Computed values

| Compound | Symmetry | Case | Functional | Remark | Result | measured |
|---|---|---|---|---|---|---|
| HCl | I4mm | at 1 GPa | DFT-LDA | - | calculated band-gap energy 4.1 eV | - |
| GeSi3 | P-4m2 | +2.4% biaxial strain in the (100) plane | DFT (PBEsol) | without LO-TO splitting | top zone-centre optical mode 474 cm⁻¹ | Si0.75Ge0.25 (diamond-type random alloy, Fd-3m): highest zone-centre phonon 502 cm⁻¹ (film, 300 K, Raman scattering) |
| Sn2W2S3Se5 | Pm | - | r2SCAN+rVV10 | doubtful: it includes the strain energy of another functional's geometry | E_f -0.3 eV/atom | - |
| TiNbS3Se | P3m1 | - | PBE+D3(BJ) | - | calculated band-gap energy 0.0 eV | - |